Simulation summary

lanthanum cobalt boride LaCo4B4 [P42/n] | HISS | electronic DOS in a window of about ±0.4 eV centered on the Fermi energy: 0.245 states/eV per atom
RbNaMgO2, (001) film, about 9 Å thick (on the ordered crystal's own axes), with Tl for the outermost Rb | HSE06 | conduction band minimum below the vacuum level: 1.64 eV
Zr6In2N [Fm-3m], (111) surface, 20.6 Å film | r2SCAN+SOC | electronic DOS in a window of about ±0.2 eV centered on the Fermi energy: 1.189 states/eV per atom
RhPdCuIn [F-43m], Ag substituting for Rh, 1 in 8 | r²SCAN (remark: doubtful) | substitution energy: 0.77 eV
hafnium titanium nitride Hf3TiN [Amm2] | PET-OMAD-S (machine-learned potential) | highest Γ-point phonon frequency of the simulation cell: 532.0 cm^-1
4H-SnS2 [P63mc], Ca substituting for Sn, 1 in 8 | r2SCAN+rVV10 (remark: doubtful) | substitution energy: 0.04 eV
intermetallic ZrPt6Ag [P4/mmm] | LDA | electronic DOS in a window of about ±0.4 eV centered on the Fermi energy: 0.784 states/eV per atom
AlPSiS [P3m1], sheet, thickness of 3 layers | LDA | harmonic mean of the directional hole effective masses: 4.424 m_0
PdAl [P213], Cu substituting for Pd, 1 in 16 | r²SCAN | electronic DOS in a window of about ±0.4 eV centered on the Fermi energy: 0.213 states/eV per atom
intermetallic Ca4PdIn(010) slab [C2/c], 13.8-Å-thick slab | GGA-PBEsol | surface energy σ: 0.55 J/m²
C15 TaV2 [Fd-3m], Mg substituting for V, 1 in 16 | GGA-PBEsol | electronic DOS in a window of about ±0.4 eV centered on the Fermi energy: 1.097 states/eV per atom
ZrNbSi2As2 [P4mm], W_Zr center, substitution level 1/4 | r2SCAN+SOC | electronic DOS in a window of about ±0.4 eV centered on the Fermi energy: 0.253 states/eV per atom
Cd3SSe2 [P63mc], neutral Cd_i center, supercell of 48 atoms | r2SCAN0 (remark: doubtful: the run may have ended in a false, metastable or unconverged electronic or spin state) | calculated largest eigenvalue gap in the neighborhood of the Fermi level: 0.536 eV | calculated HOMO-LUMO energy gap ΔE_HL: 0.000 eV | cell spin magnetic moment: 0.500 μ_B | max. atomic spin moment m_s: 0.130 μ_B
Ca2SnS2O2 [Pbam] | MACE-MPA-0 (machine-learned potential) | bulk modulus K: 74 GPa
Ca4H3F5 [P-43m] | HSE06 | atomic volume: 13.6 Å^3/atom
HfZrSSe3 [P2/m] | DSH | calculated largest eigenvalue gap in the neighborhood of the Fermi level: 1.104 eV | calculated HOMO-LUMO energy gap ΔE_HL: 1.104 eV
intermetallic Pd2Al(001) slab [I4/mmm], 14.8-Å-thick slab | GGA-PBEsol | surface energy σ: 1.58 J/m²
manganese iron selenide MnFe3Se4 [P-42m], As_Se center, substitution level 1/16 | HSE06 (remark: doubtful: it includes the strain energy of another functional's geometry) | substitution energy: 2.47 eV
WTe2 [Pmn21], sheet, 2 layers | rVV10 | calculated energy gap: 0.00 eV [measured: WTe2 (1T' monolayer, Pmn21): band gap 0.06 eV (monolayer, film, ARPES)]
intermetallic HfTaAu(100) slab [P4/nmm], 6.9-Å-thick slab | r²SCAN | surface energy σ: 2.34 J/m²
Mg2CrFeAl2O8 [Imm2] | HSE06 (remark: not the ground state) | max. atomic spin moment m_s: 3.991 μ_B | ΔE_mix vs. Imma MgFeAlO4 and Imma MgCrAlO4: 2.113 meV atom⁻¹
alpha-CsReO4 | r²SCAN | a: 5.910 Å | lattice parameter c: 14.76 Å | crystallographic density D_x: 4.936 g/cm3 | average nearest-neighbor distance: 1.967 Å | shortest interatomic distance: 1.741 Å [measured: CsReO4 (orthorhombic H0_4, Pnma): density 4.99 g/cm³]
barium tin telluride BaSn5Te6 [C2/m], (010) surface, 6.8-Å-thick slab | r²SCAN | workfunction: 4.74 eV
titanium tungsten germanide Ti2WGe2 [P4/mbm], (101) surface, 12.3-Å-thick slab | PET-OMat-S (machine-learned potential) | surface energy σ: 1.97 J/m²
Bi2OS2 [Cmc21], Pb_Bi center (3-fold site), substitution level 1/12 | vdW-DF3-opt2 | calculated largest eigenvalue gap in the neighborhood of the Fermi level: 1.347 eV | calculated HOMO-LUMO energy gap ΔE_HL: 0.000 eV [measured: undoped Bi2OS2 (tetragonal layered, CeOBiS2 type, P4/nmm): band gap 0.99 eV (powder, diffuse reflectance)]
NbW2Mo [F-43m] | MACE-MPA-0 (machine-learned potential) (remark: without LO-TO splitting) | maximum zone-center phonon frequency (no LO-TO splitting): 241 cm^-1
La2AsSe [C2/c] | r²SCAN | average distance between As and its 6 nearest neighbours: 3.048 Å
intermetallic SrNiCuGa [R3m], Zn_Cu center, substitution level 1/8 | r²SCAN | a: 4.199 Å | lattice parameter c: 15.81 Å | avg. dopant–NN distance (6 neighbors): 2.510 Å | ΔV_atom/V_atom: 0.604 %
sodium radium iridium hydride NaRaIrH6 [F-43m], (110) surface, 11.2-Å-thick slab | HSE06 | surface energy σ: 0.34 J/m²
intermetallic Zr3Pd2Zn [P4mm] | r2SCAN+SOC | electronic DOS in a window of about ±0.4 eV centered on the Fermi energy: 0.763 states/eV per atom
hafnium aluminum nitride Hf2AlN [R-3m] | GGA-PBEsol (remark: without LO-TO splitting) | maximum zone-center phonon frequency (no LO-TO splitting): 549 cm^-1
intermetallic Mg3ZnAl(100) slab [C2/m], 10.4-Å-thick slab | GGA-PBEsol | electronic DOS in a window of about ±0.2 eV centered on the Fermi energy: 0.329 states/eV per atom